Calculated properties

When RhPt5Ru4 (P4/mmm) (on the lattice of RhPt5Cu4) is calculated with HISS, the calculated band gap is 0.00 eV. When BaHfP2 (R-3m) is calculated with SCAN+rVV10, the calculated band gap is 0.00 eV. We ran SCAN+rVV10 on Ni7Sn (P-6m2) (-3.6% biaxial strain in the (0001) plane, other dimensions held) and found that its calculated band gap is 0.00 eV. We ran DFT (LDA) on Fe₄Co₃Ni (Pmmm, no. 47) and found that its calculated band gap is 0.00 eV. When cubic GeTiO₃ is calculated with rev-vdW-DF2+U, the calculated band gap is 1.95 eV. When ZnTe (P6₃mc, no. 186) (starting from P63mc structure 1) is calculated with PBE0@PBE, the calculated band gap is 2.81 eV. Experimentally, ZnTe (F-43m) has a band gap of 2.26 eV. When Ba2MnMoO6 (Fm-3m) is calculated with PBEsol+DMFT (remark: doubtful: the result may owe much to the strain of another method's geometry), the calculated band gap is 1.04 eV. When BaCu2SiSe4 (I222) (+1.6% uniaxial strain along [100]) is calculated with hybrid DFT (HSE06), the calculated band gap is 1.71 eV. Measurements on unstrained BaCu2SiSe4 (P3221) find a band gap of 2.62 eV (powder).